First-principles data

Within r²SCAN, Zn6N (space group No. 162) (in the Cr6N lattice) is found to have a near-Fermi-level density of states (DOS, window half-width ≈ 0.2 eV) of 0.413 states/eV per atom.
In2Pd (space group No. 140) was studied in PBEsol (remark: doubtful), where its near-Fermi-level density of states (DOS, window half-width ≈ 0.2 eV) equals 0.370 states/eV per atom.
Within OFR2, Fe2CoSi (space group No. 225) is found to have a near-Fermi-level density of states (DOS, window half-width ≈ 0.2 eV) of 1.151 states/eV per atom, an average vF of 2.362 10⁵ m/s, a near-EF spin polarization of -47.66 % and a largest on-site spin moment of 1.807 μB.
Within PBEsol, Sc6Si2BC (space group C2/m) is found to have a near-Fermi-level density of states (DOS, window half-width ≈ 0.2 eV) of 0.887 states/eV per atom.
GaNi4Zr2Sb (space group No. 164) (-1% uniaxial strain parallel to [1-100]) was studied in r²SCAN, where its near-Fermi-level density of states (DOS, window half-width ≈ 0.2 eV) equals 0.503 states/eV per atom, its E(ε) − E(0) equals 0.970 meV/atom and its σ (uniaxial, tension positive) equals -2.033 GPa.
Within r2SCAN+SOC, rock salt gallium arsenide (in the GaP lattice) is found to have a near-Fermi-level density of states (DOS, window half-width ≈ 0.2 eV) of 0.439 states/eV per atom and an average vF of 9.804 10⁵ m/s.
Within r2SCAN+rVV10, Y2O (space group No. 164) (in the Sc2O lattice) is found to have a near-Fermi-level density of states (DOS, window half-width ≈ 0.2 eV) of 0.789 states/eV per atom and an average vF of 2.578 10⁵ m/s.
Within r2SCAN+SOC, Al3CoNi2 (space group No. 156) is found to have a near-Fermi-level density of states (DOS, window half-width ≈ 0.2 eV) of 0.592 states/eV per atom, a largest on-site spin moment of 1.672 μB and a maximum absolute local orbital moment of 0.075 μB.
CaRh3Ge2 (space group P6/mmm) (-3% uniaxial strain along [0001]) was studied in HISS (remark: doubtful: differences from other cells or methods may come from unequal k-meshes, smearings or other settings), where its near-Fermi-level density of states (DOS, window half-width ≈ 0.2 eV) equals 0.230 states/eV per atom.
AgCrHf2 (space group No. 123) was studied in AM05, where its near-Fermi-level density of states (DOS, window half-width ≈ 0.2 eV) equals 0.945 states/eV per atom and its average vF equals 3.166 10⁵ m/s.
Within vdW-DF-C09, WTa2B6 (space group No. 166) (+2% uniaxial strain parallel to [11-20]) is found to have a near-Fermi-level density of states (DOS, window half-width ≈ 0.2 eV) of 0.383 states/eV per atom.
Within r²SCAN, LaSe2 (lanthanum diselenide) (space group No. 129) is found to have a near-Fermi-level density of states (DOS, window half-width ≈ 0.2 eV) of 0.155 states/eV per atom.
NiCoSi2 (space group No. 26) (-0.5% (001) biaxial strain) was studied in r2SCAN+rVV10, where its near-Fermi-level density of states (DOS, window half-width ≈ 0.2 eV) equals 0.312 states/eV per atom.
SnRh6Mo (space group No. 123) (under biaxial strain of +2% in the (001) plane, other dimensions fixed) was studied in MGGAC, where its near-Fermi-level density of states (DOS, window half-width ≈ 0.2 eV) equals 0.627 states/eV per atom.
CuCoW (space group No. 107) (in the WRuCu lattice) was studied in PBEsol, where its near-Fermi-level density of states (DOS, window half-width ≈ 0.2 eV) equals 0.742 states/eV per atom and its average vF equals 1.539 10⁵ m/s.
Al3Cu2 (space group No. 139) was studied in LDA, where its near-Fermi-level density of states (DOS, window half-width ≈ 0.2 eV) equals 0.335 states/eV per atom.
Ti2HfVN4 (space group R3m) was studied in LDA, where its near-Fermi-level density of states (DOS, window half-width ≈ 0.2 eV) equals 0.502 states/eV per atom.
Within PBEsol, T′-La2CuO4 (space group I4/mmm) (+5.4% shear strain between [001] and [110]) is found to have a near-Fermi-level density of states (DOS, window half-width ≈ 0.2 eV) of 0.150 states/eV per atom, an E(ε) − E(0) of 6.069 meV/atom and a shear stress τ of 2.570 GPa.
TiHgS2 (space group R-3m) was studied in PBEsol, where its near-Fermi-level density of states (DOS, window half-width ≈ 0.2 eV) equals 0.247 states/eV per atom and its average vF equals 3.341 10⁵ m/s.
Within rev-vdW-DF2, CuAgSe6 (space group No. 12) (-2% (100) biaxial strain) is found to have a near-Fermi-level density of states (DOS, window half-width ≈ 0.2 eV) of 0.371 states/eV per atom, an E(ε) − E(0) of 2.886 meV/atom and a mean in-plane stress σ∥ (positive = tensile) of -0.914 GPa.
GaMn3 (space group No. 194) was studied in HSE06, where its near-Fermi-level density of states (DOS, window half-width ≈ 0.2 eV) equals 0.396 states/eV per atom, its near-EF spin polarization equals -46.64 % and its largest on-site spin moment equals 3.321 μB. Measurements on GaMn3 (I4/mmm) find an ordered moment of 3 μB (powder, for Mn, neutron diffraction).
Within rev-vdW-DF2, Mo2P (dimolybdenum phosphide) (space group No. 140) is found to have a near-Fermi-level density of states (DOS, window half-width ≈ 0.2 eV) of 0.759 states/eV per atom.
W2B (ditungsten boride) (space group No. 140) (at 9 gigapascals) was studied in r²SCAN, where its near-Fermi-level density of states (DOS, window half-width ≈ 0.2 eV) equals 0.524 states/eV per atom.
Within HSE06, Al5NiPt2Co2 (space group No. 38) (+1.2% uniaxial strain parallel to [010]) is found to have a near-Fermi-level density of states (DOS, window half-width ≈ 0.2 eV) of 0.288 states/eV per atom and a near-EF spin polarization of -9.41 %.
Within PBEsol, Sn2Pt5 (space group No. 123) (+2% uniaxial strain parallel to [110]) is found to have a near-Fermi-level density of states (DOS, window half-width ≈ 0.2 eV) of 0.208 states/eV per atom, an E(ε) − E(0) of 4.146 meV/atom and a σ (uniaxial, tension positive) of 3.528 GPa.
Ta2TiW2C5 (space group No. 160) (in the Cr2TiTa2C5 lattice) was studied in PBEsol (remark: doubtful), where its near-Fermi-level density of states (DOS, window half-width ≈ 0.2 eV) equals 0.351 states/eV per atom.
TaTi4C5 (space group No. 87) was studied in revTPSS, where its near-Fermi-level density of states (DOS, window half-width ≈ 0.2 eV) equals 0.221 states/eV per atom.
Within PBEsol, Co3Ti3GeSi2 (space group No. 174) (ε = +3% along [0001], all other strain components zero) is found to have a near-Fermi-level density of states (DOS, window half-width ≈ 0.2 eV) of 0.722 states/eV per atom, an E(ε) − E(0) of 9.923 meV/atom and a σ (uniaxial, tension positive) of 8.426 GPa.
GaZn7Ba2 (space group No. 115) was studied in r²SCAN, where its near-Fermi-level density of states (DOS, window half-width ≈ 0.2 eV) equals 0.605 states/eV per atom.
Al5Cu3 (space group No. 12) (at 8 gigapascals) was studied in PBEsol, where its near-Fermi-level density of states (DOS, window half-width ≈ 0.2 eV) equals 0.320 states/eV per atom.
Al5N2P2Sb (space group No. 160) was studied in mBEEF (remark: doubtful), where its near-Fermi-level density of states (DOS, window half-width ≈ 0.2 eV) equals 0.209 states/eV per atom.
CrV2Si6 (space group No. 21) (+2% (100) biaxial strain) was studied in r²SCAN, where its near-Fermi-level density of states (DOS, window half-width ≈ 0.2 eV) equals 0.578 states/eV per atom and its mean in-plane stress σ∥ (positive = tensile) equals 9.007 GPa.